DFT results

## CaRh2Ge2 [I4/mmm]
MACE-MPA-0 (machine-learned potential) results
volume per atom: 18 Å³/atom

## Mg3ZrTi2N6 [C2/m]
RPA@r2SCAN results
heat of formation: -1.4 eV atom⁻¹

## hexagonal LaZrNi4Ga2 [P-6m2]
vdW-DF3-opt2 results
DOS near EF (about ±0.2 eV): 0.746 states/eV per atom

## monoclinic AuAsTe4 [C2/m], -0.75% uniaxial strain along [100]
hybrid DFT (HSE06) results
DOS near EF (about ±0.2 eV): 0.457 states/eV per atom

## tetragonal AlPt [P4/mmm]
HISS results
computed energy gap: 0.0 eV
measured: AlPt (cubic chiral B20 (FeSi type), P213): band gap 0 eV (metallic, no gap)

## monoclinic Mg2ZnCd2S2Te3 [Cm]
DFT (r2SCAN) results
volume per atom: 29 Å³/atom

## hexagonal Ti4InC2S [P-6m2]
DFT (r2SCAN) results
ab-plane electron-phonon resistivity at room temperature: 14.22 micro-ohm cm
300 K lattice-scattering resistivity along c: 34.08 micro-ohm cm
electron-phonon coupling strength λ: 0.141
mean free path of electrons at room temperature: 14.97 nm

## tetragonal SrGa2S4 [I422]
EV93 results
relative permittivity εr (electronic contribution, averaged over directions): 4.711
directionally averaged long-wavelength refractive index: 2.171
double refraction (ne − no): 0.236

## tetragonal Ga4NP2As [I-42m]
hybrid DFT (HSE06) results
computed energy gap: 1.5 eV

## rhombohedral In2Al2P3Sb [R3m], +2% biaxial strain in the (11-20) plane
hybrid DFT (HSE06) results
out-of-plane strain normal to (11-20): -1.172 %

## tetragonal AgCoP [P4/nmm]
DFT-PBEsol results
magnetization M: 0.2 Bohr magnetons per atom

## rhombohedral TiTeHBr [R3m], on the lattice of ZrTeHBr
r2SCAN+D3(BJ) results
average nearest-neighbor distance: 2.444 Å
average nearest-neighbor distance at the 3-coordinate Ti site: 2.121 Å

## W3N [P6322]
hybrid DFT (HSE06) results
remark: without LO-TO splitting
maximum zone-center phonon frequency (no LO-TO splitting): 648 cm-1

## Ta4Ni3 [P6/mmm]
hybrid DFT (HSE06) results
ΘD (elastic): 402.2 K

## tetragonal BaNi2P2 [I4/mmm], at 1.5 GPa
optPBE-vdW results
volume per atom: 18 Å³/atom

## K2MgTiTe4 [I-42m]
DFT (r2SCAN) results
directionally averaged hole effective mass (harmonic mean): 0.830 mₑ

## orthorhombic Nb3Ru2Mo [Amm2]
PET-OMat-S (machine-learned potential) results
compression modulus: 210 GPa

## ilmenite-type ZnTiO3 [R-3]
HSE06+BSE results
Eb^exc of the direct-exciton ground state: 0.410 eV
energy of the first bright exciton: 4.405 eV
n at 589 nm including e–h interaction: 2.404

## hexagonal BaNiO3 [P63mc]
DFT-PBEsol results
cell parameter a: 5.587 Å
c-axis length: 4.792 Å
calculated density: 6.256 g/cm^3
average nearest-neighbor distance: 2.054 Å
shortest Ba–neighbor distance in the first coordination shell: 2.805 Å
maximum distance from Ba to its first-shell neighbors: 3.507 Å
measured: a = 5.631, c = 4.808 Å (diffraction)

## Ca4N2ClI [P-6m2], -2% uniaxial strain along [11-20]
hybrid DFT (HSE06) results
volume per atom: 21 Å³/atom

## rhombohedral Ga2SeTe2 [R-3m]
optPBE-vdW results
remark: without LO-TO splitting
maximum zone-center phonon frequency (no LO-TO splitting): 160 cm-1

## rhombohedral Ca3SiO5 [R3m], +0.5% uniaxial strain along [0001]
rigid-ion Morse (force field) results
strain energy: 0.138 meV/atom
uniaxial stress (+ tensile, − compressive): 0.620 GPa

## rhombohedral HfTiCN [R3m]
DFT (r2SCAN) results
DOS near EF (about ±0.2 eV): 0.296 states/eV per atom
Fermi velocity averaged over the Fermi surface: 6.762 10⁵ m/s
Drude plasma energy ħω_p averaged over directions: 6.173 eV
bare in-plane plasma frequency ωp,ab: 6.203 eV
intraband plasma frequency ωp (E ∥ c): 6.111 eV
ρ0λ averaged over transport directions: 9.705 10⁻¹⁶ Ω m²

## Bi2Te2Se [Immm]
LDA (VWN) results
remark: doubtful: the gap is so narrow that the bands may be crossed or inverted
computed energy gap: 0.1 eV
measured: Bi2Te2Se (kawazulite, rhombohedral tetradymite-type, R-3m): band gap 0.28 eV (295 K, infrared transmission)